DFT results

compound; symmetry; case; theory; remark; result
wurtzite BAs; P63mc; -; r²SCAN's bands and phonons, by Fröhlich's formula; -; Fröhlich coupling constant α of the more strongly coupled carrier (r2SCAN phonons) 0.0
In2PtTe2Se2; P-3m1, no. 164; -; r²SCAN+rVV10; -; calculated band-gap energy 0.6 eV
NbHfO4; I41md, no. 109; -; r2SCAN; -; volume 12 A^3/atom
Ti2CBi2; R-3m, no. 166; -; r2SCAN; -; K0 49 GPa
Rh2Ge3Te3; P-1; -; r²SCAN+rVV10; -; K0 93 GPa
SnCs2Te3(010); C2/m, no. 12; -; r2SCAN; -; γ_surf 0.1 J m⁻²
Mg12Zn3AlSe16; R3m; (01-12) surface; r2SCAN; may be polar; γ_surf 0.5 J m⁻²
Zn3Ca3Te2O12 garnet; -; -; a hybrid's calculation of manganese's light (HSE06 ΔSCF on r²SCAN+U's structure, scaled to measurement); -; Mn²⁺ photoluminescence (PL) energy 2.22 eV